First-principles data

| Compound | Symmetry | Case | Theory | Remark | Result | measured |
|---|---|---|---|---|---|---|
| Ba3 Ge1 O5 | P-43m | - | PBEsol | - | mean electron mass 0.40 electron masses | - |
| Sn2Se3Te | P-6m2 | - | rVV10 | without LO-TO splitting | top optical phonon 170 cm⁻¹ | - |
| scandium disilicide | Cmcm | - | r²SCAN+D3(BJ) | - | density of states within about 0.2 eV of the Fermi level 0.344 states/eV per atom | - |
| Al1 Cu3 Ni2 O6 | C2/m | - | SCAN+rVV10 | doubtful: it includes the strain energy of another functional's geometry | energy of mixing from CuNiO2 and CuAlO2 in the R-3m structure -1.360 meV/atom | - |
| Ni2 Pt1 Zn1 | I-4m2 | - | rMS-RPBEl | - | density of states within about 0.2 eV of the Fermi level 0.740 states/eV per atom; mean Fermi velocity 3.117 10⁵ m/s; spin polarisation near the Fermi level -60.45 %; largest spin moment on one atom 0.831 μB | - |
| SrCrF6 | P312 | - | rSCAN | doubtful: it includes the strain energy of another functional's geometry | energy of formation -3.30 eV per atom | - |
| B5As2Sb3 | Imm2 | - | PET-OMat-S (machine-learned potential) | - | lowest optical phonon at the zone centre (negative if imaginary) 103.4 cm⁻¹ | - |
| CsSr2Nb3O10 | P4/mmm | - | SevenNet-l3i5 (machine-learned potential) | - | volume 15.7 Å³ per atom | volume = 14.71 Å³/atom (diffraction) |
| Ba1 Cu2 In1 S4 | I-42m | - | PBEsol | - | lowest optical phonon at the zone centre (negative if imaginary) 62.85 cm⁻¹ | - |
| Mo2 Pt1 W1 | P42/mmc | - | MACE-MPA-0 (machine-learned potential) | - | shear modulus (Hill average) 87.81 GPa; Young's modulus (Hill average) 242.2 GPa; elastic constant C11 497.5 GPa; elastic constant C12 237.6 GPa; elastic constant C13 248.3 GPa; elastic constant C33 540.3 GPa | - |
| Al4 As4 Hg1 Se1 | R3m | - | optB88-vdW | doubtful: it includes the strain energy of another functional's geometry | energy of formation -0.49 eV per atom | - |
| F1 I7 O2 Te2 | P1 | - | rVV10 | - | density 4.515 g/cm³; mean distance to the nearest neighbour 2.490 Å; lattice constant a 7.885 Å; lattice constant c 8.203 Å; mean distance from the F site to its first shell of neighbours 1.949 Å | - |
| ordered Zr0.5Ti0.5SiO4 | Immm | - | HSE06 | - | theoretical smallest direct gap 2.891 eV | - |
| LaScIr | P4/nmm | - | HSE12 | - | volume 24.0 Å³ per atom | - |
| Ti5Sn | Cmmm | - | GAM | - | density of states within about 0.2 eV of the Fermi level 1.287 states/eV per atom | - |
| Mg2 O7 Sr1 Ti2 | Imm2 | uniaxial [100] strain of -1% | r2SCAN | - | volume 11.1 Å³ per atom | - |
| KRbLaAsSe4 | P2/m | - | r²SCAN50 | - | theoretical band gap 3.62 eV | - |
| Cs4Sn3PbSb4 | P3m1 | -0.8% biaxial strain in the (10-10) plane | PBEsol | - | lowest optical phonon at the zone centre (negative if imaginary) 31.02 cm⁻¹ | - |
| hR24-WB3 | R-3m | - | WC | - | volume 9.1 Å³ per atom | - |
| Cs1 O4 Rb2 Tc1 | I-4 | - | LDA | doubtful: it relaxed to a cell whose proportions differ from the given one's by over 8% | hole mass (harmonic mean over directions) 3.417 m_e | - |
| ordered In0.25Ga0.25Al0.5N | C2/m | at a pressure of 8 GPa | HSE06 | - | longest distance from N to its first shell of neighbours 2.211 Å; change in volume -3.057 % | - |
| Ga2 Mg1 Nb1 | P4/mmm | cell parameters taken from MgZrGa2 | LAK | - | density of states within about 0.2 eV of the Fermi level 0.480 states/eV per atom; mean Fermi velocity 5.855 10⁵ m/s | - |
| V7Rh | Im-3m | - | PBEsol | - | Poisson's ratio (Hill average) 0.400; longitudinal speed of sound in a polycrystal 6.152 km/s; transverse speed of sound in a polycrystal 2.511 km/s; elastic Debye temperature 360.9 K | - |
| Au1 In1 Sc2 | P4/mmm | at a pressure of 1 GPa | r2SCAN | doubtful: differences from other cells or methods may come from unequal k-meshes, smearings or other settings; without LO-TO splitting | top optical phonon 237 cm⁻¹ | - |